Calculated properties

Compound	Symmetry	Functional	Remark	Result	measured
CeK2O8P2	I4_1/amd	PBE	-	calculated bandgap 1.47 eV	CeK2O8P2 (P21/c): band gap 2.46 eV (optical absorption)
stannite Cu2Se4SnZn	-	BEEF-vdW	-	formation energy -0.39 eV atom⁻¹	Cu2Se4SnZn (I-4): formation enthalpy -392 kJ/mol (calorimetry of direct synthesis from the elements)
zinc-blende GaP	F-43m	HSE06+D3	-	clamped-ion dielectric permittivity ε(∞) 8.79	electronic permittivity 9.08
Rh2SnV	I4/mmm	OFR2	in its own antiferromagnetic order	magnetization M 0.00 μ_B/atom	-
orthorhombic FeO3Y	-	PBE+D3	without LO-TO splitting	ω_max(Γ) 556 cm⁻¹	-
INa	Fm-3m	OFR2	-	P-wave velocity 2.86 km s⁻¹; S-wave velocity V_S 1.62 km s⁻¹; T_Debye 166 K	longitudinal speed of sound 2.72 km/s (298 K), transverse speed of sound 1.518 km/s (NaCl structure, polycrystal, derived from elastic constants and density, VRH average), Debye temperature 164 K (rocksalt, calorimetric, low-temperature limit)
alpha-Li3N	-	B3LYP	-	calculated bandgap 2.67 eV	band gap 2.2 eV (300 K)
NaYbS2	R-3m	optB86b-vdW	in its own antiferromagnetic order	magnetization M 0.00 μ_B/atom	saturation moment per atom 0.4 μB (in a saturating field, in the basal plane, high-field magnetization)